First-principles data

SevenNet-l3i5 (machine-learned potential) predicts that the (100) Ge2LaMnPd surface (No. 119) (4.2 Å thick) has a surface formation energy of 1.04 J/m2.
HSEsol gives the (10-10) Al2GaNi4Y surface (No. 166) (4.6 Å thick) (remark: doubtful: it includes the strain energy of another functional's geometry) a surface formation energy of 1.82 J/m2.
EAM (force field) gives Ni3Pt (No. 194) a V/N of 11.4 Å³/atom.
r2SCAN gives a (101)-oriented film of Ca3N6W2 (thickness t ≈ 8 Å (ordered-cell indices), As substitution at the outermost N sites) a valence band maximum below the vacuum level of 5.11 eV.
HSE06 gives a neutral Al antisite on the Ru site (site 1 of 2) in Al4RhRu3 (No. 139) (40-site supercell, all Δμ = 0 relative to the elemental phases) (remark: doubtful: it includes the strain energy of another functional's geometry) a ΔE_f of -0.01 eV.
PBEsol gives a Br-for-O substitution in rutile-type O2Ru (1 of 16 replaced) a N(E) within ~0.4 eV of E_F of 0.650 states/eV per atom.
r2SCAN gives the (100) MgN4Zr3 surface (No. 139) (9.0 Å thick) a N(E) within ~0.2 eV of E_F of 0.151 states/eV per atom.
HSE06 predicts that a neutral vacant Y site (next to 3 P and 3 S) in CP3S4Y8 (No. 166) (32-site supercell, all Δμ = 0 relative to the elemental phases) (remark: doubtful: it includes the strain energy of another functional's geometry) has a ΔE_f of 3.36 eV.
PBEsol+SOC gives the (001) CeSbTe surface (No. 129) (9.0 Å thick) a magnetic moment per atom of 0.17 μB per atom.
PBEsol predicts that the (010) surface of AgInTe2 (Pna21) (13.6 Å film) has a theoretical E_gap of 0.83 eV. Experimentally, bulk AgInTe2 (I-42d) has a band gap of 0.96 eV.
PET-MAD-S 1.6 (machine-learned potential) predicts that the (0001) hcp Sn surface (No. 194) (10.7 Å thick) has a surface formation energy of 0.31 J/m2. In the lab, Sn (I41/amd) shows a mean surface energy of 0.685 J/m² (in Sn vapour, wire stretching).
r2SCAN predicts that IrNiPt4Si4 (No. 6) has a lattice constant a of 3.173 Å, a b lattice parameter of 7.414 Å, a lattice constant c of 6.287 Å, a ρ of 13.27 g/cm^3, an average nearest-neighbor distance ⟨d_NN⟩ of 2.437 Å and an average distance from Ir to its 9 nearest neighbors of 2.619 Å.
HISS gives the (0001) rhombohedral FNdO surface (No. 166) (13.0 Å thick) (remark: doubtful) a theoretical E_gap of 6.09 eV.
HSE06 predicts that the (010) surface of BaYCuSe3 (P21/m) (6.1 Å film) has a valence band maximum below the vacuum level of 4.90 eV.
PBEsol predicts that a S-for-Se substitution (site 1 of 3) in Se5Sn5Te (No. 2) (1 of 15 replaced) has a N(E) within ~0.4 eV of E_F of 0.428 states/eV per atom.
r2SCAN+rVV10 gives a P-for-O substitution in H6K2O6Pb (No. 148) (1 of 24 replaced) a substitutional energy of 5.23 eV.